Computed values

orthorhombic In₃N₂P in Imm2, (100) surface plane, 7.4 Å film by BEEF-vdW => electron affinity 4.68 eV
monoclinic BaI₂O₆ in C2/c, (010) surface plane, 7.9 Å film by DFT (PBEsol) => electron affinity 3.36 eV
RbK5P2 in P3m1, (11-20) surface, 5.7 Å film by DFT (PBEsol) => electron affinity 1.85 eV
trigonal PtSSe in P3̄m1, two-dimensional structure, 4 layers by optB88-vdW => electron affinity 5.22 eV
rhombohedral AuCoO₂ in R3̄m, (112̄0) surface plane, 7.2 Å film by HISS => electron affinity 3.93 eV
tetragonal NbO₄Ru in P4̄2₁m, (001) surface plane, 11.5 Å film by HISS (remark: doubtful) => electron affinity 4.75 eV
In2GaP2Sb in I-4m2, (100) surface, 8.4 Å film by DFT-LDA => electron affinity 4.29 eV
tetragonal Li₂O in P4₂/mnm, (001) surface plane, 18.4 Å film by SCAN => electron affinity 1.47 eV
triclinic ReSTe in P1̄, two-dimensional structure, 3 layers by revTPSS => electron affinity 4.07 eV
monoclinic Se₃Tl₂Zr in P2₁/m, (010) surface plane, 8.0 Å film by HSE03 => electron affinity 3.32 eV
monoclinic SSe₅Sn₂Zr in Cm, two-dimensional structure, 1 layer by HSE06+D3 => electron affinity 5.35 eV
K2MnH6 in Fm-3m, (110) surface, 5.7 Å film by DFT-LDA => electron affinity 3.33 eV
trigonal O₈SiSrV₂ in P3̄, (101̄0) surface plane, 4.6 Å film by HSE06 hybrid DFT => electron affinity 4.64 eV
orthorhombic Ca₃Ge₂Sr in Pmc2₁, (110) surface plane, 12.8 Å film by HSEsol+SOC => electron affinity 2.03 eV
tetragonal Se₂TeZn₃ in I4̄m2, (100) surface plane, 6.1 Å film by r2SCAN+SOC => electron affinity 3.55 eV
CdHgS₂, (100)-oriented film, about 10 Å thick ({110} on the underlying cubic axes) by DFT (PBEsol) => electron affinity 4.76 eV
monoclinic S₃SnSr₂ in C2/c, (110) surface plane, 10.8 Å film by HISS => electron affinity 1.63 eV
LiSrAs in Pnma, (010) surface, 11.2 Å film by DFT (PBEsol) => electron affinity 2.03 eV
orthorhombic Al₃CoCu₂Hf₂Zr in Amm2, (110) surface plane, 3.7 Å film by HSE06 hybrid DFT => electron affinity 3.80 eV
monoclinic BaScTe₃ in C2/m, (110) surface plane, 11.0 Å film by DFT (PBEsol) => electron affinity 2.89 eV
triclinic AsS₂Tl in P1̄, two-dimensional structure, 1 layer by DFT-LDA => electron affinity 3.84 eV
BaZrF6 in Cmme, (110) surface, 9.5 Å film by HSE03 => electron affinity 1.43 eV
tetragonal BaGeLi₂O₄ in I4̄2m, (100) surface plane, 10.8 Å film by HSE06 hybrid DFT => electron affinity 2.28 eV
orthorhombic Ag₂SiTe₃ in Cmc2₁, (010) surface plane, 11.4 Å film by DFT (PBEsol) => electron affinity 4.33 eV
rhombohedral Cl₆MnSnTl₂ in R3̄, (112̄0) surface plane, 3.7 Å film by HSE12 (remark: not the ground state) => electron affinity 3.74 eV
half-Heusler AsLiZn, (110) surface plane, 12.5 Å film by DFT (PBEsol) => electron affinity 3.13 eV
orthorhombic Cu₂SSe₂Sn in Cmc2₁, (110) surface plane, 5.9 Å film by HSE06 hybrid DFT => electron affinity 4.42 eV
monoclinic O₅TiW in Cm, (010) surface plane, 7.6 Å film by HISS => electron affinity 4.27 eV
beta-CN₂Sr, (101̄0) surface plane, 5.7 Å film by HSE06 hybrid DFT => electron affinity 2.77 eV
hexagonal Se₂Zr in P6₃mc, two-dimensional structure, 2 layers by HSE06+D3 => electron affinity 5.04 eV; vs experiment: Se2Zr (P-3m1): electron affinity = 5.02 eV ((001) face, photoemission threshold minus known band gap)
Mo₄SSe₂Te₅, two-dimensional structure by HSE06 hybrid DFT (remark: doubtful) => electron affinity 3.61 eV
RbHgBr3 in C2/m, (110) surface, 8.3 Å film by HSE12s => electron affinity 3.73 eV